Calculations on SrAl2S4 (I422, No. 97) with DFT-PBEsol (remark: doubtful) yield a harmonic average of the effective mass of holes over crystal directions of 1.334 m₀. Calculations on post-aragonite CaCO3 (pressure: 6 GPa) with DFT (r2SCAN) yield a harmonic average of the effective mass of holes over crystal directions of 1.363 m₀. With MS2, we obtain for CdSiBr6 (R-3, No. 148) (remark: doubtful) a harmonic average of the effective mass of holes over crystal directions of 1.342 m₀. With DFT (LDA), we obtain for Sn2H2Cl4 (P2_1/c, No. 14) (pressure: 1.5 GPa) a harmonic average of the effective mass of holes over crystal directions of 1.232 m₀. With mBJ, we obtain for Ni2SiO4 spinel a harmonic average of the effective mass of holes over crystal directions of 1.598 m₀ and a largest single-site spin moment (m_max) of 1.781 Bohr magnetons. Experimentally, Ni2SiO4 (Pnma) has an ordered moment of 2.08 μB (for Ni, the larger of two sites' moments, at 2 K, by neutron diffraction, on a powder). Calculations on NiGe2F6 (C2/m, No. 12) with LDA+U yield a harmonic average of the effective mass of holes over crystal directions of 1.557 m₀ and a largest single-site spin moment (m_max) of 1.775 Bohr magnetons. With DFT (r2SCAN), we obtain for AlGa3S4Br4 (Cm, No. 8) (remark: doubtful) a harmonic average of the effective mass of holes over crystal directions of 1.275 m₀. With DFT-PBEsol, we obtain for CaBi2ZrO6 (R3) (remark: doubtful) a harmonic average of the effective mass of holes over crystal directions of 2.790 m₀. With DFT-PBEsol, we obtain for GeSe2 (P4_12_12, No. 92) (sheared by +1.5% between the [100] and [001] axes) a harmonic average of the effective mass of holes over crystal directions of 0.575 m₀, a median optical transition energy of 3.882 eV, an energy relative to the unstrained structure of 0.431 meV/atom and a shear stress τ of 0.355 GPa. Calculations on C5H10N10O2 (P-1, No. 2) (pressure: 1 GPa) with r²SCAN+D3(BJ) (remark: doubtful) yield a harmonic average of the effective mass of holes over crystal directions of 5.155 m₀. With PBEsol+D3, we obtain for InGaS3 (Cmc2_1, No. 36) (biaxial ε∥ = -2.4%, (010) plane) (remark: doubtful) a harmonic average of the effective mass of holes over crystal directions of 0.814 m₀. Calculations on Al2STe2 (C2/m, No. 12) with DFT (LDA) yield a harmonic average of the effective mass of holes over crystal directions of 0.515 m₀. With rev-vdW-DF2, we obtain for Br3F (Cmc21) (at 2 GPa) a harmonic average of the effective mass of holes over crystal directions of 1.597 m₀. Calculations on C4H20Al4Cl2P2O6 (P-1) with MGGAC (remark: doubtful) yield a harmonic average of the effective mass of holes over crystal directions of 2.757 m₀. With vdW-DF-cx, we obtain for wurtzite InP (sheared by +0.75% between the [0001] and [1-100] axes) a harmonic average of the effective mass of holes over crystal directions of 0.128 m₀, an energy relative to the unstrained structure of 0.111 meV/atom and a shear stress τ of 0.180 GPa. When InP (P63mc) is measured, the hole mass is 0.25 m_e (nanostructure, in the basal plane, magneto-photoluminescence up to 29 T). With vdW-DF3-opt1, we obtain for In3Al3P2As4 (P3m1, No. 156) a harmonic average of the effective mass of holes over crystal directions of 0.126 m₀.